First-principles data

## InAs (indium monoarsenide) (#36)
GFN1-xTB (tight binding) results
volume: 28.1 Å³ per atom
observed: InAs (F-43m): volume 27.79 Å³/atom (diffraction)

## Cd4SeS3 (P-43m)
DFT (PBEsol) results
volume: 25.6 Å³ per atom

## B2TaNbO8 (I-4m2)
DFT (PBEsol) results
volume: 8.8 Å³ per atom

## Ta₃Hf₄TiSi₈ (#25)
DFT (PBE) results
volume: 16.8 Å³ per atom

## NiFe (#51)
MACE-MPA-0 (machine-learned potential) results
volume: 11.4 Å³ per atom
observed: NiFe (P4/mmm): volume 11.49 Å³/atom (diffraction)

## RhAuPb₄ (#97)
PET-OMAD-S (machine-learned potential) results
volume: 23.4 Å³ per atom

## InGaAl₆As₈ (#44)
PET-OMAD-S (machine-learned potential) results
volume: 23.5 Å³ per atom

## HPbOBr (Pnma)
DFT (r2SCAN) results
volume: 19.2 Å³ per atom

## 3C-SiC (F-43m)
revPBE results
volume: 10.7 Å³ per atom
observed: volume 10.35 Å³/atom (diffraction)

## CdGeN2 (P3m1)
PET-OMAD-S (machine-learned potential) results
volume: 13.4 Å³ per atom

## Ag₂TaNbO₆ (#5)
SevenNet-0 (machine-learned potential) results
volume: 16.8 Å³ per atom

## CuAgAl₂S₂Se₂ (#1)
DFT (LDA) results
volume: 20.5 Å³ per atom

## YRe2SiC (Cmcm)
DFT (PBEsol) results
volume: 15.3 Å³ per atom

## CsKRb₂Zr₂F₁₂ (#156)
DFT (r2SCAN) results
volume: 17.5 Å³ per atom

## BiTaO₄ (bismuth orthotantalate) (#141)
CHGNet 0.3.0+D3(BJ) (machine-learned potential) results
volume: 15.8 Å³ per atom
observed: BiTaO4 (Pnna): volume 13.72 Å³/atom (diffraction)

## NaAu (sodium auride) (#221)
SCAN results
volume: 20.2 Å³ per atom